Experiment gives YNiSi3 (Amm2) a volume of 16.59 Å³/atom (diffraction). At the hybrid DFT (HSE06) level, YNiSi₃ in Cmmm, #65 shows a volume of 16.1 Å³ per atom.
As measured, MoBr3 (phase not stated) has a formation enthalpy of -283.7 kJ/mol (298.15 K, equilibrium measurements). At the vdW-DF-cx level, molybdenum tribromide in Pmmn, #59 shows a formation energy of -0.54 eV per atom.
In experiments on RbCl (Fm-3m), the bulk modulus is 18.7 GPa (4.2 K). At the DFT (LDA) level, B1 rubidium chloride shows a bulk modulus of 22 GPa.
In the lab, Na3SbS4 (P-421c) shows a volume of 23.39 Å³/atom (diffraction). According to r2SCAN+rVV10, tetragonal sodium thioantimonate in P4̄2₁c, #114 has a volume of 22.7 Å³ per atom.
Measurements on NdScO3 (Pnma) find a band gap of 5.52 eV (film, ellipsometry). According to HSEsol, neodymium scandate in Pnma, #62 (remark: 4f levels left out) has a calculated least direct gap of 6.17 eV.
In the lab, GaSb (F-43m) shows a = 6.095 Å (298 K). According to r2SCAN+D4, cubic gallium antimonide has a lattice constant a of 6.105 Å.
Measurements on LiCoO2 (R-3m) find a volume of 8.04 Å³/atom (298 K, diffraction). At the vdW-DF-cx level, layered LiCoO2 in R-3m shows a volume of 8.0 Å³ per atom.
Measurements on La3Se4 (I-43d) find a volume of 26.45 Å³/atom (diffraction). At the DFT (r2SCAN) level, La₃Se₄ in I4̄3d, #220 shows a volume of 26.9 Å³ per atom.